PBE+U gives O$_{3}$TiV (space group R3c) a calculated least direct gap of 1.06 eV.

r2SCAN+U predicts that Cu$_{2}$F$_{6}$Ni (space group P2$_{1}$/c) has a volume of 11.2 Å³ per atom.

r²SCAN predicts that PPaRh (space group P-3m1) (remark: the magnetic order is undecided) has a net magnetic moment of 0.13 μB per atom.

PBEsol+DMFT at 600 K, paramagnetic predicts that CoO$_{3}$Sr$_{2}$ (space group C2/m) (double counting: following, kelvin: 600) has a gap of the paramagnet by DMFT of 2.1 eV, a paramagnet's largest lasting local moment along one axis by DMFT of 2.8 μB and a largest instantaneous local moment along one axis by DMFT of 2.88 μB.

PBE predicts that Al$_{2}$C$_{3}$N$_{6}$ (space group Cmmm) has a volume of 27.7 Å³ per atom.

HSEsol predicts that Mg2C3 (space group Pnnm) has a volume of 12.3 Å³ per atom.

r²SCAN predicts that BeCoP (space group F-43m) (remark: the magnetic order is undecided) has a largest atomic moment of 0.22 μB, a magnetisation of 0.00 T, a size of the spin polarisation at Fermi level of 0.0 % and a lead of parallel spins over the best other order of -0.6 meV per magnetic atom.

HSE06 predicts that lanthanum zinc titanate (La$_{2}$ZnTiO$_{6}$) (space group R-3) has a calculated least direct gap of 4.85 eV. In the lab, La2ZnTiO6 (P21/c) shows a band gap of 3.9 eV (powder, diffuse reflectance).

r2SCANh predicts that AcO$_{4}$RbSn (space group I4mm) has a calculated least direct gap of 4.71 eV, a density of 7.47 g/cm³ and an energy above competing phases of 24 meV/atom.

r2SCAN+U predicts that BaCr$_{3}$La$_{3}$O$_{12}$Ti (space group Pmmm) has a formation energy of -3.23 eV per atom.

r²SCAN predicts that the (001) surface of IrNbNi (space group Imm2) (no spin) has a surface energy of 2.62 J/m².

r²SCAN gives LiNi$_{2}$Sb$_{2}$Ta (space group R3m) a density of 8.81 g/cm³ and a cohesive energy of 4.45 eV/atom.